Calculated properties

Nb5Cu4Si4 (I4/m) by DFT (r2SCAN) => volume 14.3 Å³ per atom [measured: volume 14.38 Å³/atom (diffraction)]
CsCoScSe3 (Cmcm) by r2SCAN+rVV10 => volume 27.0 Å³ per atom
Ag2TeI6 (No. 43) by DFT (r2SCAN) => volume 39.8 Å³ per atom
FeI2 (P-3m1) by DFT (PBE) => volume 35.4 Å³ per atom
InIr3S6 (R3) by DFT (r2SCAN) => volume 17.7 Å³ per atom
rubidium niobate (No. 99) by r2SCAN+rVV10 => volume 13.6 Å³ per atom [measured: RbNbO3 (P-1): volume 17.24 Å³/atom (diffraction)]
KGaMo2O8 (No. 164) by DFT (r2SCAN) => volume 16.2 Å³ per atom
triclinic copper(II) tungstate (No. 2) by DFT (PBEsol) => volume 11.1 Å³ per atom [measured: volume 11.10 Å³/atom (diffraction)]
Sr3Pb5 (No. 63), no spin by DFT (PBE) => volume 34.5 Å³ per atom
Ba2HfMoO6 (No. 123) by r2SCAN+U => volume 14.1 Å³ per atom
CsAlTe2 (No. 15) by r2SCAN+rVV10 => volume 40.0 Å³ per atom
Zr2IBr3 (No. 6) by r2SCAN+rVV10 => volume 27.3 Å³ per atom
NiMnF6 (No. 148) by DFT (PBE) => volume 12.1 Å³ per atom
Ca4OI6 (P63mc) by r2SCAN+rVV10 => volume 31.2 Å³ per atom
Ta9W2B8 (No. 71) by DFT (PBE) => volume 12.2 Å³ per atom
LiSrAlSb2 (No. 10) by DFT (PBE) => volume 28.3 Å³ per atom